{"compound": "Au₃In", "space_group": "No. 187", "method": "PBEsol+SOC", "density of states within about 0.2 eV of the Fermi energy [states/eV per atom]": 0.264}
{"compound": "PbRuO₃", "space_group": "No. 221", "method": "DFT (PBEsol)", "electronic density of states at the Fermi level N(E_F) [states/eV per atom]": 0.611, "spin polarization near the Fermi level [%]": -2.41, "maximum local spin moment [Bohr magnetons]": 0.646}
{"compound": "CdTaVO₆", "space_group": "No. 2", "method": "DFT (PBEsol)", "a-axis length [Å]": 5.171, "b lattice parameter [Å]": 6.858, "unit-cell edge length c [Å]": 7.330, "crystallographic density D_x [g/cm3]": 6.484, "mean NN distance [Å]": 1.835}
{"compound": "Al₃NPAs", "space_group": "No. 156", "system": "uniaxially strained by +1.5% along [0001]", "method": "DFT (PBE)", "a-axis length [Å]": 3.673, "unit-cell edge length c [Å]": 9.308, "crystallographic density D_x [g/cm3]": 3.067, "mean NN distance [Å]": 2.168, "shortest bond length from Al to its first coordination sphere [Å]": 1.908, "d_max from Al to its first coordination shell [Å]": 2.481}
{"compound": "ordered Ge₀.₃Si₀.₇", "space_group": "No. 8", "method": "DFT-LDA", "bulk elastic modulus [GPa]": 90}
{"compound": "ordered ZrGe₀.₅Si₀.₅O₄", "space_group": "No. 44", "method": "rigid-ion Morse (force field)", "V/N [Å³/atom]": 11.0}
{"compound": "hcp Cd", "space_group": "P63/mmc", "system": "+1.5% uniaxial strain along [11-20]", "method": "PET-MAD-S 1.6 (machine-learned potential)", "strain energy E_s [meV per atom]": 0.224, "uniaxial stress (+ tensile, − compressive) [GPa]": 0.237}
{"compound": "Cd₅Hg₂SeTe₆", "space_group": "No. 44", "system": "+3% isotropic strain within the (001) plane", "method": "DFT (PBE)", "V/N [Å³/atom]": 36.0}
{"compound": "ordered NiHf₀.₅Ti₀.₅O₃", "space_group": "No. 146", "system": "-1.6% isotropic strain within the (0001) plane", "method": "r2SCAN meta-GGA", "a-axis length [Å]": 5.079, "unit-cell edge length c [Å]": 13.97, "crystallographic density D_x [g/cm3]": 7.021, "mean NN distance [Å]": 1.952, "shortest bond length from Ni to its first coordination sphere [Å]": 2.009, "d_max from Ni to its first coordination shell [Å]": 2.120}
{"compound": "rock-salt NaI", "measured": "band gap 5.8 eV", "method": "PBEsol+SOC", "calculated electronic band gap [eV]": 3.17}
{"compound": "ordered Cd₀.₇₅Zn₀.₂₅S₀.₂₅Se₀.₇₅", "space_group": "No. 6", "system": "ε_biax = +2.4% in the (001) plane, all other strains zero", "method": "PBE0@PBE", "calculated minimum direct energy gap [eV]": 2.037}
{"compound": "NiPdSi₂", "space_group": "No. 11", "method": "SevenNet-l3i5 (machine-learned potential)", "E_form [eV per atom]": -0.50}
{"compound": "MgCdS2", "space_group": "R3m", "system": "+1% biaxial strain in the (0001) plane", "method": "RPBE", "V/N [Å³/atom]": 26.0}
{"compound": "ReTcB₄", "space_group": "No. 12", "system": "-0.75% isotropic strain within the (001) plane", "method": "DFT (PBE)", "density of states within about 0.4 eV of the Fermi energy [states/eV per atom]": 0.214}
{"compound": "Pb₆SSe₃Te₂", "space_group": "No. 156", "method": "DFT (PBE)", "remark": "doubtful", "electron effective mass m* [m_0]": 0.12}
{"compound": "Na3Mn4Ge4", "space_group": "I-43m", "method": "DFT (PBE)", "maximum local spin moment [Bohr magnetons]": 2.840}
{"compound": "Na₂RbBiI₆", "space_group": "No. 225", "method": "SevenNet-0 (machine-learned potential)", "V/N [Å³/atom]": 53.0}
{"compound": "GeSi3", "space_group": "R3m", "system": "at 1.5 GPa", "method": "PET-OMAD-S (machine-learned potential)", "V/N [Å³/atom]": 20.2}
{"compound": "BiSbTe3", "system": "sheet", "method": "DFT-LDA", "electron affinity (EA) [eV]": 4.51}
{"compound": "Hg₂ZnTe₃", "space_group": "No. 44", "system": "uniaxially strained by +3% along [010]", "method": "mBJ", "calculated electronic band gap [eV]": 0.48}
{"compound": "AlTaO₄", "space_group": "No. 60", "method": "DFT (PBE)", "remark": "doubtful: the k-points may have missed a band edge, or a crossing of bands", "hole effective mass (harmonic mean over directions) [m_0]": 1.512}
{"compound": "ordered In₀.₂₅Ga₀.₇₅Se₀.₂₅S₀.₇₅", "space_group": "No. 156", "system": "+1.6% isotropic strain within the (0001) plane", "method": "PET-OMAD-S+D3(BJ) (machine-learned potential)", "remark": "without LO-TO splitting", "highest optical phonon frequency at Γ [cm-1]": 333}
{"compound": "CuZnPCl", "system": "sheet", "method": "DFT (PBEsol)", "net magnetization [μ_B/atom]": 0.14}
{"compound": "Ga3AlN2Sb2", "space_group": "Pmm2", "method": "DFT (PBEsol)", "crystallographic density D_x [g/cm3]": 5.734, "mean NN distance [Å]": 2.149, "a-axis length [Å]": 3.275, "b lattice parameter [Å]": 3.947, "unit-cell edge length c [Å]": 11.38, "mean N-site bond distance (CN = 4) [Å]": 2.016}
{"compound": "BAlPSb", "space_group": "No. 25", "method": "DFT (PBE)", "E_form [eV per atom]": 0.10}
{"compound": "ordered In₀.₇₅Ga₀.₂₅Te", "space_group": "No. 97", "system": "-3% isotropic strain within the (110) plane", "method": "DFT-LDA", "calculated electronic band gap [eV]": 0.00}
{"compound": "WC-type MoP", "system": "-3% isotropic strain within the (10-10) plane", "measured": "unstrained MoP (P-6m2): highest zone-centre phonon 409 cm⁻¹ (single crystal, Raman at room temperature)", "method": "PET-OMAD-S (machine-learned potential)", "remark": "without LO-TO splitting", "highest optical phonon frequency at Γ [cm-1]": 431}
{"compound": "Li6PAs", "space_group": "P4/mmm", "method": "DFT (PBEsol)", "E_form [eV per atom]": -0.45}
{"compound": "K₂AgSb", "space_group": "No. 63", "method": "DFT (PBE)", "E_form [eV per atom]": -0.42}
{"compound": "Na₂ZnSiO₄", "space_group": "No. 20", "method": "r2SCAN meta-GGA", "electron effective mass m* [m_0]": 0.44}
{"compound": "HfSi₂O₆", "space_group": "No. 21", "method": "PET-OMat-S+D3(BJ) (machine-learned potential)", "V/N [Å³/atom]": 17.0}
{"compound": "ordered Zr₀.₅Ti₀.₅C", "space_group": "No. 59", "method": "DFT (PBE)", "V/N [Å³/atom]": 11.7}